Crystal & Symmetry & System & Functional & Result & lab value \\
\hline
caesium hexafluorohafnate & P-3, no. 147 & neutral V_F defect, 27 atoms per supercell & HSE06@PBE & calculated largest eigenvalue gap in the neighborhood of the Fermi level 7.120 eV; calculated energy separation between the highest filled and lowest empty states 1.719 eV; net spin magnetisation per cell 1 μ_B; maximum local spin moment 0.210 μ_B & - \\
Mg3Zn2O5 & C2/m & Au substituting for Zn, 1 in 6 & WC & calculated largest eigenvalue gap in the neighborhood of the Fermi level 0.807 eV; calculated energy separation between the highest filled and lowest empty states 0.307 eV & - \\
tetragonal GeS2 & I-42d & - & HSE06@PBE & calculated largest eigenvalue gap in the neighborhood of the Fermi level 3.410 eV; calculated energy separation between the highest filled and lowest empty states 3.410 eV & GeS2 (phase not stated): band gap = 3.4 eV \\
CuInSSe & R3m, no. 160 & Pb_In defect, on 1 of 7 sublattice sites & SCAN & calculated largest eigenvalue gap in the neighborhood of the Fermi level 0.285 eV; calculated energy separation between the highest filled and lowest empty states 0.000 eV & undoped CuInSSe (alloy, I-42d): band gap = 1.2 eV \\
GeSi7 & Pm, no. 6 & neutral Ge_Si defect (site 1 of 7), 32 atoms per supercell & PBE0@PBE & calculated largest eigenvalue gap in the neighborhood of the Fermi level 1.421 eV; calculated energy separation between the highest filled and lowest empty states 1.421 eV & - \\
VCoSi & F-43m & Pd substituting for Co, 12.5% Pd & r²SCAN & calculated largest eigenvalue gap in the neighborhood of the Fermi level 0.657 eV; calculated energy separation between the highest filled and lowest empty states 0.000 eV & - \\
GeSiN2O & Cm, no. 8 & Bi_Ge defect, x_Bi = 16.7% & PBE & calculated largest eigenvalue gap in the neighborhood of the Fermi level 2.183 eV; calculated energy separation between the highest filled and lowest empty states 0.224 eV & - \\
kochkarite (PbBi4Te7) & P-3m1, no. 164 & - & PBE+D3(BJ) & calculated largest eigenvalue gap in the neighborhood of the Fermi level 0.341 eV; calculated energy separation between the highest filled and lowest empty states 0.341 eV & band gap = 0.2 eV \\